Calculated properties

Crystal, Symmetry, Functional, Result, experiment
MoAl3B8, "Fmmm, No. 69", "a learned potential, at 300 K with vibrations, on a structure that the potential relaxed and DFT didn't", V(300 K) from an ML potential including phonons 8.57 Å^3/atom, -
tin(IV) iodide, "P-43m, No. 215", rev-vdW-DF2, density ρ 4.64 g/cm^3; decomposition energy ΔEd (compound minus competing phases) 34 meV atom⁻¹, "SnI4 (cubic, Pa-3): density = 4.473 g/cm³ (273 K)"
calcium thiogallate, "I-4, No. 82", r2SCAN meta-GGA, calculated E_gap 3.61 eV, "CaGa2S4 (orthorhombic, Fddd): band gap = 4.2 eV"
AgSb2, "Pa-3, No. 205", r2SCAN meta-GGA, formation energy 0.16 eV/atom, -
BaMg2SnGe, "I4mm, No. 107", r2SCAN meta-GGA, net magnetization 0.00 μ_B/atom, -
antimony trichloride, "P6_3/m, No. 176", r2SCAN meta-GGA, calculated lowest direct bandgap 3.37 eV, -
LiTi4Si4, "Pm, No. 6", r2SCAN meta-GGA, maximum zone-center phonon frequency without the nonanalytic correction 548 cm⁻¹; minimum optical vibrational frequency 148 cm⁻¹; root-mean-square vibrational frequency 303 cm⁻¹, -
Ca3B2N4, "Cmce, No. 64", r2SCAN meta-GGA, density ρ 2.53 g/cm^3; decomposition energy ΔEd (compound minus competing phases) -68 meV atom⁻¹; atomization energy per atom 5.56 eV/atom, "Ca3B2N4 (β, cubic, Im-3m): density = 2.511 g/cm³ (calculated from X-ray cell)"
Sn2SeS, "Pmc2_1, No. 26", HSE06 with spin-orbit coupling, difference between the direct and fundamental band gaps (HSE06+SOC) 0.31 eV; HSE06 band gap reduction due to spin-orbit coupling 0.04 eV, -
Rb3AgO, "Pm-3m, No. 221", r2SCAN meta-GGA, net magnetization 0.00 μ_B/atom, -
ZnBe2N2, "R-3m, No. 166", r2SCAN meta-GGA, electron effective mass m* 0.42 m0, -
Cs2TeI2Cl4, "C2/m, No. 12", r2SCAN+rVV10, low-frequency dielectric constant 8.8, -
Li2CuTaO4, "C2/m, No. 12", r2SCAN meta-GGA, volume per atom 10.4 Å^3/atom, -
PdP4, P21/c, "PBEsol, at 300 K with vibrations", PBEsol volume at room temperature including vibrational effects 16.52 Å^3/atom, -
CaZrB4, "P6/mmm, No. 191", GGA-PBEsol, calculated E_gap 0.00 eV, -
CsSbB6O12, "R3, No. 146", "HSE06, on the structure from r2SCAN+rVV10, of the electrons alone, at long wavelengths", n_HSE06 1.543; HSE06 birefringence 0.147, -
Rb2LiCuTe2, "P-4m2, No. 115", HSE06 hybrid DFT, calculated E_gap 2.06 eV, -
KLa2CuTeS3, Cmcm, r2SCAN meta-GGA, volume per atom 28.9 Å^3/atom, -
LuAlF6, R-3, r2SCAN meta-GGA, electronic contribution to the dielectric constant 1.98; frequency of the lowest Γ-point optical mode 82 cm⁻¹; highest phonon frequency at Γ with the non-analytical term correction 714 cm⁻¹, -
BeGeN2, Pmc21, "r2SCAN, averaged at 300 K", avg. mh* 1.05 m0, -
AgAuAl2Se4, "I-4, No. 82", HSE06 hybrid DFT, calculated E_gap 1.69 eV, -
HoZn3, "Pnma, No. 62", r2SCAN meta-GGA, volume per atom 17.7 Å^3/atom, volume = 18.45 Å³/atom (diffraction)
KZnInBrCl3, "Pnma, No. 62", r2SCAN meta-GGA, formation energy -1.47 eV/atom, -
RhPd3Be4, Im-3m, r2SCAN meta-GGA, electrical resistivity of a square nanowire 8 nm wide at room temperature (r2SCAN) 27.2 μΩ cm, -